Simulation summary

Bi2Hg3S2Cl8 in C2/m | HSE06+D3 | calculated band-gap energy: 4.10 eV [expt.: band gap = 3.26 eV (optical measurement)]
PtS in P42/mmc, on the r2SCAN structure | DFT-HSE06 | calculated band-gap energy: 1.65 eV [expt.: band gap = 0.64 eV (thermal gap)]
Rb4Ge(P2S6)2 in C2/c, r2SCAN+rVV10 optimized structure | GLLB-SC | calculated band-gap energy: 3.67 eV [expt.: Rb4Ge(P2S6)2 (monoclinic): band gap = 3.0 eV]
Tl6SI4 in P4/mnc, r2SCAN+rVV10 optimized structure | G0W0 from PBE | calculated band-gap energy: 2.41 eV [expt.: band gap = 2.04 eV (direct)]
cotunnite-type PbBr2 in Pnma | r2SCANh | calculated band-gap energy: 4.12 eV [expt.: band gap = 4.1 eV (8 K, two-photon excitation spectroscopy)]
CaTiSiO5 in C2/c | PBE+D3 | calculated band-gap energy: 3.05 eV
gamma-caesium lead iodide in Pnma, r2SCAN+rVV10 optimized structure | an optimally tuned hybrid with spin-orbit coupling | calculated band-gap energy: 1.85 eV
EuOs4Sb12 in Im-3 | r2SCANh | calculated band-gap energy: 0.39 eV